## ZnTe:As (N_As = 10^16.15 cm⁻³, T_growth = 550 °C, anion share = 0.5)
HSE (33% exact exchange) defect energies in mass action results
log10 p (cm^-3): 16.14

## Si: silicon with 3 Si and 1 H added, in charge state +1, structure bf7855
Our DFT code (PBEsol) results
energy relative to the starting structure: 0.51 eV

## Nb3Ru2CuSn3 in Imm2
r2SCAN results
bulk modulus B: 155 GPa

## RuSi4P4 in P1
r2SCAN+rVV10 results
average volume per atom: 17 Å3/atom

## SiC: 4H-SiC with 2 Al, 1 C and 1 N added, and 2 Si removed, in charge state −2, structure 881bb1
r2SCAN results
energy relative to the starting structure: -1.40 eV

## Zr2VAs2 in P4/nmm
PBEsol results
average volume per atom: 17 Å3/atom

## zinc hydroxyfluoride in Pnma
r2SCAN+rVV10 results
magnetic moment per atom: 0.0 μ_B/atom

## A15 trivanadium silicide
r2SCAN results
average volume per atom: 13 Å3/atom
observed: volume 13.15 Å³/atom (diffraction)

## Ti contact to GaP(110) with 3 monolayers of interfacial ZnS
PBEsol results
log10 of the midgap density of states: 13.08 per eV and cm²

## CuI, doped with 10^15 cm⁻³ Zn, grown at 225 °C with anion share 1 and 10^−3 bar of hydrogen, annealed at 200 °C
VASP (PBEsol with hybrid band edges) results
remark: hydrogen from H2 or its compound with the anion, whichever gives it the lower chemical potential
log10 p (cm^-3): 19.11
compensating charge density (log10 of the value in cm⁻³): 16.47

## InSiAsO6 in P312
r2SCAN results
formation energy per atom: -2.1 eV/atom

## Ca in Al4Ga32N36
VASP (PBE+U) results
defect level above the VBM: 0.8025 eV
log₁₀ Cp: -6.06 cm³/s
T_peak (DLTS): 353 K
Eem: 2.24 eV

## ordered Hf0.5Zr0.5Al2 in P63mc
r2SCAN results
average volume per atom: 17 Å3/atom

## PrCoSi3 in I4mm
r2SCAN results
formation energy per atom: -0.6 eV/atom

## Ca2HfZrSb2 in P-4m2
r2SCAN+rVV10 results
magnetic moment per atom: 0.0 μ_B/atom

## Rb2CdBr6 in P21/c
r2SCAN+rVV10 results
mass per unit volume: 4.13 g cm⁻³
cohesive energy: 2.57 eV/atom